{"formula": "ZrTi₅O₈", "sg": "Cmmm, #65", "xc": "PBEsol", "volume [Å³ per atom]": 10.1}
{"formula": "TaTiCo₅Ru", "sg": "Pmm2, #25", "xc": "r2SCAN", "volume [Å³ per atom]": 12.0}
{"formula": "SrY₂O₄", "sg": "Cmcm, #63", "xc": "r2SCAN", "volume [Å³ per atom]": 14.9, "lab value": "SrY2O4 (Pnma): volume 14.58 Å³/atom (diffraction)"}
{"formula": "Co₂Al", "sg": "I4/mcm, #140", "xc": "PBEsol", "volume [Å³ per atom]": 11.8}
{"formula": "Fr₄NaLi₃Te₄", "sg": "I4̄2m, #121", "xc": "r2SCAN", "volume [Å³ per atom]": 38.1}
{"formula": "InPd₄Sb₃", "sg": "Imm2, #44", "xc": "r2SCAN", "volume [Å³ per atom]": 20.4}
{"formula": "Na₄MgSi₂Se₆", "sg": "C2, #5", "xc": "r2SCAN", "volume [Å³ per atom]": 23.5}
{"formula": "LaO₃", "sg": "Cmcm, #63", "xc": "SevenNet-0 (machine-learned potential)", "volume [Å³ per atom]": 13.3}
{"formula": "RbLiH2BrCl3", "sg": "P1", "xc": "PET-MAD-S 1.6 (machine-learned potential)", "volume [Å³ per atom]": 24.3}
{"formula": "Ti₂CSn", "sg": "C2/m, #12", "xc": "r2SCAN", "volume [Å³ per atom]": 15.1}
{"formula": "SrFeB", "sg": "P4/nmm, #129", "xc": "PBEsol", "volume [Å³ per atom]": 19.7}
{"formula": "V₄O₂H₇F", "sg": "P1, #1", "xc": "HISS", "volume [Å³ per atom]": 10.1}
{"formula": "TaRh2Ga", "sg": "P4/mmm", "xc": "PET-OMat-S (machine-learned potential)", "volume [Å³ per atom]": 14.9}
{"formula": "Pd₅Zn₄Al", "sg": "P4/mmm, #123", "xc": "PET-OMat-S (machine-learned potential)", "volume [Å³ per atom]": 14.5}
{"formula": "Mg4Pt3", "sg": "R-3m", "xc": "PET-OMAD-S (machine-learned potential)", "volume [Å³ per atom]": 17.3}
{"formula": "HfZrRuSi₂", "sg": "C2/m, #12", "xc": "PBEsol", "volume [Å³ per atom]": 16.5}
{"formula": "TiW₃", "sg": "Immm, #71", "xc": "PBEsol", "volume [Å³ per atom]": 15.6}
{"formula": "BaLa₃", "sg": "R3̄m, #166", "xc": "AM05", "volume [Å³ per atom]": 38.5}
{"formula": "Zn₂HfO₄", "sg": "C2/m, #12", "xc": "WC", "volume [Å³ per atom]": 12.6}
{"formula": "Sc₄CSe₂S", "sg": "Cmmm, #65", "xc": "BLYP", "volume [Å³ per atom]": 19.0}
{"formula": "Mo2WPt6Ni3", "sg": "Cmmm", "xc": "PBEsol", "volume [Å³ per atom]": 13.9}
{"formula": "Li₅AgCu", "sg": "Imm2, #44", "xc": "PBEsol", "volume [Å³ per atom]": 15.3}
{"formula": "LaCuIn₃", "sg": "Fmm2, #42", "xc": "HSE06", "volume [Å³ per atom]": 24.1}
{"formula": "Ca2Sb2O2Se3", "sg": "C2/m", "xc": "r2SCAN", "volume [Å³ per atom]": 22.1}